We ran HSEsol on K2Ag2ThS4 (space group C2/m) and found that its calculated direct gap Eg,dir is 2.309 eV.
When NiCu2Al (space group F-43m) is calculated with r2SCAN+rVV10, the E_f is -0.27 eV/atom.
We ran HSE06+D3(BJ) on TiTe2Se (space group P21/m) and found that its electronic density of states near the Fermi level (within about 0.4 eV) is 0.183 states/eV per atom and its mixing energy relative to TiSe3 and TiTe3 in the P21/m structure is -28.53 meV atom⁻¹.
When AgSn3 (space group R-3m) is calculated with GGA-PBEsol, the E_f is 0.06 eV/atom.
We ran HSE06 on Co4PtAl5 (space group P4/mmm) (+3.38% shear strain between [110] and [001]) and found that its electronic density of states near the Fermi level (within about 0.2 eV) is 0.129 states/eV per atom, its strain energy per atom is 5.169 meV atom⁻¹ and its shear stress component is 4.224 GPa.
We ran r²SCAN on La2YMoO6 (space group P1) (remark: not the ground state) and found that its magnetic moment is 0.30 μB/atom.
When SbSeCl (space group P21/m) is calculated with rVV10 (remark: without LO-TO splitting), the highest optical phonon frequency at Γ is 205 1/cm.
When δ1-MoN is calculated with LDA, the average volume per atom is 9.8 Å3/atom. As measured, MoN (P63mc) has a volume of 10.01 Å³/atom (diffraction).
We ran LDA on ordered In0.5Al0.25Ga0.25P0.75As0.25 (space group Cm) (+1% biaxial strain in the (010) plane) and found that its calculated direct gap Eg,dir is 0.620 eV.
We ran DD-r2SCANH on In4AlAs5 (space group I-4) and found that its calculated band gap is 0.94 eV.
When Cd4Co (space group I4/m) is calculated with HSE06 (remark: without LO-TO splitting), the highest optical phonon frequency at Γ is 195 1/cm.
We ran r2SCAN+rVV10 on BaPbSO6 (space group P312) and found that its E_f is -1.54 eV/atom.
When HfTiN2O (space group I4mm) (+1.6% biaxial strain in the (110) plane, other dimensions held) is calculated with GGA-PBEsol, the strain energy per atom is 9.819 meV atom⁻¹ and the mean in-plane stress (negative in compression) is 6.381 GPa.
We ran r²SCAN on Ba2Lu2O5 (space group P4/mmm) (at 4 GPa) and found that its relative change in volume ΔV/V0 is -3.594 %.
We ran EAM (force field) on MoSi2-type Au2Al (-0.5% biaxial strain in the (001) plane) (remark: without LO-TO splitting) and found that its highest optical phonon frequency at Γ is 223 1/cm.
When Mg2HgP2 (space group P3m1) is calculated with PET-OMAD-S (machine-learned potential), the average volume per atom is 19.5 Å3/atom.
We ran rSCAN on ZnYScAl (space group F-43m) and found that its electronic density of states near the Fermi level (within about 0.2 eV) is 0.560 states/eV per atom and its Fermi-surface average of vF is 3.903 10⁵ m/s.
When ordered SiS0.5TeSe0.5 (space group Cm) is calculated with rVV10, the calculated band gap is 0.59 eV.
When Fe2Ga2S5 (space group P-3m1) (+1.2% uniaxial strain along [11-20]) is calculated with r2SCAN+rVV10 (remark: not the ground state), the average volume per atom is 19.1 Å3/atom.
We ran r²SCAN on Pb6SeTe5 (space group C2/m) (remark: doubtful) and found that its harmonic mean of the directional hole effective masses is 0.127 m_e.
We ran r²SCAN on RbCdAs (space group P4/nmm) (on the lattice of KCdAs) and found that its calculated band gap is 0.69 eV.
We ran GGA-PBEsol on BaPbTi3O8 (space group Cm) and found that its harmonic mean of the directional hole effective masses is 1.580 m_e, its shear modulus (VRH average) is 39.24 GPa, its VRH-averaged elastic modulus E is 102.9 GPa, its highest zone-center phonon frequency of the computed cell is 680.2 1/cm, its ν_VRH is 0.312 and its longitudinal acoustic velocity (polycrystalline average) is 5.067 km s⁻¹.
When VWS2Se2 (space group Cm) is calculated with SCAN+rVV10, the electronic density of states near the Fermi level (within about 0.2 eV) is 0.456 states/eV per atom.
When Ga7AlAs7Bi (space group R3m) is calculated with PET-MAD-S 1.6+D3(BJ) (machine-learned potential), the shear modulus (VRH average) is 37.60 GPa, the VRH-averaged elastic modulus E is 93.91 GPa, the elastic constant C11 is 117.2 GPa, the elastic constant C12 is 37.65 GPa, the elastic constant C13 is 30.62 GPa and the elastic constant C33 is 128.6 GPa.